First-principles data

In2PSb (C2/m) was studied in HSE06, where its bulk modulus K equals 66 GPa.

Pb2Zn2Se3Te (Pm) was studied in B1WC, where its calculated band gap Eg equals 1.47 eV.

FrFeF6 (R-3m) was studied in r2SCAN+rVV10, where its largest local magnetic moment (spin contribution) equals 2.409 μB.

Within HSE06, WO3 (P-42_1m) (+0.75% isotropic strain within the (001) plane) is found to have a lowest optical phonon frequency at Γ (imaginary shown as negative) of 54.94 cm^-1.

Within r2SCAN, TiNbP2 (R3m) is found to have a N(E) within ~0.2 eV of EF of 0.623 states/eV per atom, an average vF of 3.625 10⁵ m/s, an unscreened plasma energy averaged over polarisation directions of 3.862 eV, a bare in-plane plasma frequency ωp,ab of 3.696 eV, a c-axis Drude plasma frequency of 4.175 eV and a directionally averaged resistivity–mean free path product of 12.86 10⁻¹⁶ Ω m².

Within PET-OMAD-S (machine-learned potential), TlAlNP (Pmc2_1) (remark: without LO-TO splitting) is found to have a highest phonon wavenumber at q = 0 (without LO–TO splitting) of 739 cm^-1.

Within LDA, Ba2CoZnO2Se2 (P3m1) (remark: not the ground state) is found to have a magnetic moment of 0.37 μB/atom.

Within optB88-vdW, MnB2 (Cmmm) (remark: not the ground state) is found to have a N(E) within ~0.4 eV of EF of 0.449 states/eV per atom, a spin polarization near EF of 2.17 % and a largest local magnetic moment (spin contribution) of 1.901 μB. Experimentally, MnB2 (P6/mmm) has an ordered moment of 2.6 μB (powder, for Mn, neutron diffraction).

KAuO2 (C2/m) was studied in HSE06, where its volume equals 17.0 Å³ per atom. Measurements on KAuO2 (Pmmm) find a volume of 15.75 Å³/atom (diffraction).

VSn2S6 (R-3) (lattice fixed to that of ZrSn2S6) was studied in rVV10, where its N(E) within ~0.2 eV of EF equals 0.482 states/eV per atom.

TaAs (I4_1md) (applied [001]–[110] shear of +1.5%) was studied in LDA, where its strain energy equals 1.049 meV/atom and its τ_shear equals 1.335 GPa.

CaScAs (P4/nmm) was studied in WC, where its formation energy from the elements equals -1.03 eV/atom.

Within AK13, Li3WO3F3 (R3) is found to have a direction-averaged hole mass mh (harmonic mean) of 4.686 m0.

Ti2C (Pbcn) was studied in HSE06, where its N(E) within ~0.4 eV of EF equals 0.479 states/eV per atom.

Within r2SCAN, Cu3Ti-type Cu3Sn is found to have a longest Sn bond length in the first coordination shell of 2.760 Å.

Within SevenNet-l3i5 (machine-learned potential), B3AlSb3As (Amm2) (under an applied pressure of 1.5 GPa) is found to have a volume of 19.4 Å³ per atom.

inverse spinel Mg2SnO4 (Imma) was studied in PBEsol, where its formation energy from the elements equals -2.38 eV/atom.

Ni6AgSb (P-6m2) (on the lattice of Ni6InSb) was studied in PBEsol+DMFT, where its long-time d-shell moment in the paramagnet (maximum over sites) equals 0.239 μB, its largest equal-time local magnetic moment of any d shell equals 1.001 μB and its quasiparticle mass enhancement equals 2.013.

ScMo2B4 (Immm) was studied in r2SCAN+rVV10+SOC, where its N(E) within ~0.2 eV of EF equals 0.217 states/eV per atom.

MgZn3Se3Te (Pmm2) was studied in PET-OMAD-S (machine-learned potential), where its bulk modulus K equals 54 GPa.

Na2AuCoO4 (Cm) (+0.75% isotropic strain within the (100) plane) was studied in HSE06, where its volume equals 14.5 Å³ per atom.

Ag2Al2Se3Te (C2) (-3% isotropic strain within the (001) plane) was studied in r2SCAN, where its volume equals 25.3 Å³ per atom.

Within MACE-MPA-0 (machine-learned potential), SrRhSn (P4/nmm) (+3% axial strain along [110] at fixed cross-section) is found to have a strain energy of 4.984 meV/atom and a stress along the uniaxial loading direction (positive for tension) of 1.921 GPa.

MgCdZn3O5 (R3m) was studied in BEEF-vdW, where its formation energy from the elements equals -1.63 eV/atom.

Within HSE06, BaNi2Pb2O7 (I4/mmm) (remark: not the ground state) is found to have a magnetic moment of 0.33 μB/atom.

Within r2SCAN, K5AgO2Po (P4/mmm) is found to have a calculated Eg (direct) of 1.772 eV.

Within DD-RSH-CAM, hexagonal GeO2 ((0001) in-plane biaxial strain of +3%, no out-of-plane cell relaxation) is found to have a calculated Eg (direct) of 8.066 eV. In the lab, unstrained GeO2 (hexagonal, quartz type, P3121) shows a band gap of 6.6 eV.

Within PBEsol, Ca2Cd2AsS2Cl (Imm2) (remark: doubtful) is found to have a direction-averaged hole mass mh (harmonic mean) of 0.392 m0.

SnCd3SSe3 (R3m) (under an applied pressure of 0.5 GPa) was studied in SevenNet-l3i5 (machine-learned potential), where its volume equals 23.8 Å³ per atom.

L10 MnNi (P4/mmm) was studied in r2SCAN, where its ρ equals 7.581 g/cm3, its average nearest-neighbor distance ⟨dNN⟩ equals 2.529 Å, its unit-cell parameter a equals 2.915 Å, its lattice parameter c equals 2.929 Å and its mean Mn-site bond distance (CN = 12) equals 2.657 Å. When it is measured, a = 2.61, c = 3.49 Å (diffraction).

CrSnO2 (P6_3/mmc) ((11-20) in-plane biaxial strain of +1.5%, no out-of-plane cell relaxation) was studied in PBEsol, where its lowest optical phonon frequency at Γ (imaginary shown as negative) equals 39.46 cm^-1.

Within mBEEF, Hf8Ir2AgAu (I4/mmm) is found to have a formation energy from the elements of -0.52 eV/atom.